Benchmark for MgB4O5(OH)4·7H2O (P-1)

### Volume
| source | value | notes |
|---|---|---|
| r2SCAN+rVV10 | 8.17 Å³/atom | calculated |
| lab | 8.56 Å³/atom | diffraction |

### Density
| source | value | notes |
|---|---|---|
| r2SCAN+rVV10 | 1.78 g/cm³ | calculated |
| lab | 1.706 g/cm³ | hungchaoite |
| lab | 1.7 g/cm³ | hungchaoite |
| lab | 1.705 g/cm³ | hungchaoite, X-ray density |